WTiO4 in Cmmm
functional: SevenNet-0 (machine-learned potential)
remark: doubtful: it relaxed to a cell whose proportions differ from the given one's by over 8%
volume: 11.6 Å³ per atom

Cu4SnP10 in R3m
functional: PBEsol
volume: 17.6 Å³ per atom

Hf3ZrS8 in I-42m
functional: SevenNet-l3i5 (machine-learned potential)
volume: 20.8 Å³ per atom

PtSi in Pm-3m, at 12 GPa
functional: PBE
volume: 13.8 Å³ per atom
measured: PtSi (Pnma) at ambient pressure: volume 14.95 Å³/atom (diffraction)